Within DFT (r2SCAN), the BiMg2VO6(110) surface (space group Cmcm) is found to have an E_surf of 0.92 J/m2.

Sr2Ni5Zn12 (space group R-3m) was studied in DFT (r2SCAN), where its bulk modulus B equals 88 GPa.

Mg8AuBe7Si16P32 (space group I-4) was studied in DFT (r2SCAN) (remark: the magnetic order is undecided), where its largest local moment equals 0.13 μ_B and its saturation magnetisation μ_0M_s equals 0.01 T.

Within r2SCAN+rVV10, RuTe2 (space group Pa-3) is found to have an average volume per atom of 22.0 Å^3/atom. When it is measured, the volume is 21.75 Å³/atom (diffraction).

Within DFT (r2SCAN), MgInGaO4 (space group R3m) is found to have a shear elastic modulus of 67 GPa and a Young's modulus of 177 GPa.

Within DFT (r2SCAN), Ca2Ni12P7 (space group P-6) is found to have an average volume per atom of 12.2 Å^3/atom.

RbFe2Se3 (space group Cmcm) was studied in DFT (r2SCAN), where its average volume per atom equals 27.1 Å^3/atom.

rock-salt neodymium monobismuthide was studied in r2SCAN+rVV10, where its bulk modulus B equals 57 GPa.

Within DFT (r2SCAN), D019 Fe3Sn is found to have a bulk modulus B of 117 GPa.

Ti5Nb (space group Cm) was studied in DFT (r2SCAN), where its shear elastic modulus equals 44 GPa and its Young's modulus equals 118 GPa.

CaB2C6 (space group Fmm2) was studied in r2SCAN+rVV10, where its shear elastic modulus equals 89 GPa and its Young's modulus equals 221 GPa.

the Sr2PdO3(001) surface (space group Immm) was studied in r2SCAN+rVV10, where its E_surf equals 0.89 J/m2.

F(i) in Ta3Ru5B2 (space group P4/mbm) was studied in DFT (r2SCAN), where its interstitial fluorine binding energy equals -0.64 eV, its change in cell volume induced by one extra fluorine atom equals 11.2 Å³ and its Δμ_tot of the cell upon incorporation of a single F atom equals 0.00 μ_B.

Within DFT (r2SCAN), Ag6SiO4(SO4) (space group I41/amd) is found to have an average volume per atom of 13.6 Å^3/atom. In experiments on Ag6SiO4(SO4) (I41/amd), the volume is 13.75 Å³/atom (diffraction).

Within hybrid DFT (HSE06), Lu8NiGe3O20 (space group P1) is found to have a calculated direct band gap of 1.78 eV.

the Cu2FeSn3S8(21-31) surface (space group R-3m) (no spin) was studied in r2SCAN+rVV10 (remark: perhaps lowered by a distortion), where its E_surf equals 0.75 J/m2.

Within r2SCAN with spin-orbit coupling, Ga4Sb3As (space group I-42m) is found to have a spin-orbit split-off energy Δ_SO (r2SCAN) of 0.613 eV, a valence-band-edge spin splitting calculated with r²SCAN of 0.000 meV, a coefficient of the k-linear term in the valence-band-edge spin splitting calculated with r2SCAN of 0.01 eV Å, a proportion of Rashba-type spin texture at the VB edge calculated with r²SCAN of 0.00 % and a CB-edge spin splitting Δ_c from r2SCAN of 0.000 meV.

Within r2SCAN+rVV10, Ba2GeSe4 (space group Ama2) is found to have a bulk modulus B of 30 GPa.

the Ti8MnCu3(106) surface (space group P4/mmm) was studied in DFT (r2SCAN), where its vacuum work function equals 4.28 eV.

Within r2SCAN+rVV10, without spin-orbit coupling, averaged at 300 K, over all directions, chalcopyrite silver aluminum disulfide is found to have an avg. m_h* of 2.13 m₀.

Within hybrid DFT (HSE06), Sr8Cu15InO16 (space group C2/m) is found to have a calculated bandgap of 1.89 eV.

the ZrZn2Ge2(131) surface (space group Cmcm) was studied in DFT (r2SCAN), where its E_surf equals 0.97 J/m2.

Within r2SCAN+rVV10, CrOF (space group Pmmn) is found to have a magnetic moment of 0.00 μB per atom.

Within r2SCAN+U, a neutral O vacancy in MnSn(BO3)2 (space group R-3) (O-rich) is found to have a ΔE_f of 5.61 eV.